{"formula": "TiNi4", "sg": "I4/m, No. 87", "xc": "r²SCAN", "calculated E_gap [eV]": 0.00}
{"formula": "Mg2Cd4TeSSe4", "sg": "C2/m", "case": "-2.25% biaxial strain in the (001) plane", "xc": "LC-ωPBE", "remark": "doubtful", "calculated E_gap [eV]": 4.77}
{"formula": "NiCN2", "sg": "R-3m, No. 166", "xc": "PBEsol", "remark": "doubtful: two programs disagree under PBEsol", "calculated E_gap [eV]": 0.14}
{"formula": "CsRbMg2Cl6", "sg": "Fm-3m, No. 225", "xc": "HSE06", "calculated E_gap [eV]": 5.57}
{"formula": "CaWO4", "sg": "I41/a", "xc": "HSE06", "calculated E_gap [eV]": 5.65}
{"formula": "Li2GaScO4", "sg": "I-4, No. 82", "case": "lattice fixed to that of Li2GaAlO4", "xc": "HSE06", "calculated E_gap [eV]": 6.33}
{"formula": "ScAlGa", "sg": "I4/mmm, No. 139", "xc": "HSE06", "calculated E_gap [eV]": 0.00}
{"formula": "GaIn3As2PSb", "sg": "Cm, No. 8", "xc": "PBEsol", "calculated E_gap [eV]": 0.00}
{"formula": "ScGaAl2N4", "sg": "Cm, No. 8", "case": "-3% strain applied along the [001] axis", "xc": "TASK", "calculated E_gap [eV]": 4.43}
{"formula": "HfPtPdCu", "sg": "I-4m2, No. 119", "case": "+0.8% equibiaxial strain in (001)", "xc": "r²SCAN", "calculated E_gap [eV]": 0.00}
{"formula": "MoTlOCl4", "sg": "C2, No. 5", "xc": "HSE06", "calculated E_gap [eV]": 1.79}
{"formula": "CsClF6", "sg": "R-3", "case": "+1.6% biaxial strain in the (0001) plane", "xc": "PBEsol", "calculated E_gap [eV]": 3.50}
{"formula": "Ba3TiSn2O9", "sg": "P-3m1", "xc": "optB88-vdW", "calculated E_gap [eV]": 2.46}
{"formula": "Mg2BeHg3Te6", "sg": "P3m1, No. 156", "xc": "HSE06", "calculated E_gap [eV]": 0.75}
{"formula": "CdN6", "sg": "C2, No. 5", "xc": "optB88-vdW", "calculated E_gap [eV]": 1.75}
{"formula": "Cd3Zn2S4Se", "sg": "R3m, No. 160", "case": "-0.5% strain applied along the [11-20] axis", "xc": "PBEsol", "calculated E_gap [eV]": 0.67}
{"formula": "BiAsTe2S", "sg": "P2/m, No. 10", "case": "lattice fixed to that of BiSbTe2S", "xc": "r²SCAN+D3(BJ)", "calculated E_gap [eV]": 0.44}
{"formula": "Sn3PO4F3", "sg": "R3", "xc": "DSH", "calculated E_gap [eV]": 5.91, "experiment": "optical gap 4.31 eV (at room temperature, by diffuse reflectance, on a powder)"}
{"formula": "CaMg2Ga2N4", "sg": "Cm", "xc": "GW (G₀W₀@r²SCAN)", "calculated E_gap [eV]": 2.98}
{"formula": "WO3", "sg": "Pm-3m", "case": "+2.25% shear strain between [001] and [110]", "xc": "HISS+SOC", "calculated E_gap [eV]": 2.14, "experiment": "unstrained WO3 (monoclinic, P21/c): band gap 2.8 eV"}
{"formula": "InAl2P3", "sg": "I-4m2", "case": "+2% uniaxial strain along [001]", "xc": "DSH", "calculated E_gap [eV]": 2.28}
{"formula": "LiCuSc2Se4", "sg": "I-42m, No. 121", "case": "+5.4% [100]/[001] shear strain", "xc": "PBEsol", "calculated E_gap [eV]": 1.54}
{"formula": "c-BP", "xc": "PBE0", "calculated E_gap [eV]": 2.67, "experiment": "band gap 2.1 eV"}
{"formula": "Ca2TiO4", "sg": "Pbam, No. 55", "xc": "HSE06", "calculated E_gap [eV]": 4.33}
{"formula": "MgZn2O3", "sg": "Cmc21", "xc": "HSE06", "calculated E_gap [eV]": 3.14, "experiment": "MgZn2O3 (alloy, P63mc): band gap 3.99 eV (film, optical transmission)"}
{"formula": "Ruddlesden-Popper Ba2SnO4", "sg": "I4/mmm", "case": "+3% uniaxial strain along [100]", "xc": "MS1", "calculated E_gap [eV]": 3.07}
{"formula": "Y2TiMoO8", "sg": "I-4, No. 82", "xc": "HSE06", "calculated E_gap [eV]": 3.96}
{"formula": "epsilon-Bi2O3", "case": "+1.5% equibiaxial strain in (100)", "xc": "DD-r²SCANH", "calculated E_gap [eV]": 3.97, "experiment": "Bi2O3 (phase not stated): band gap 2.8 eV (n-type electrode)"}
{"formula": "Sn2Ge4SiC", "sg": "Fmm2, No. 42", "case": "+0.8% strain applied along the [001] axis", "xc": "vdW-DF2", "calculated E_gap [eV]": 0.00}
{"formula": "Ti2MoNi", "sg": "P4/mmm, No. 123", "xc": "HSE06", "calculated E_gap [eV]": 0.00}
{"formula": "HgCd3O4", "sg": "Pmmm", "case": "+3% uniaxial strain along [010]", "xc": "PBEsol", "calculated E_gap [eV]": 0.00}
{"formula": "Al4N3P", "sg": "P3m1, No. 156", "case": "pressure: 6 GPa", "xc": "OFR2", "calculated E_gap [eV]": 0.00}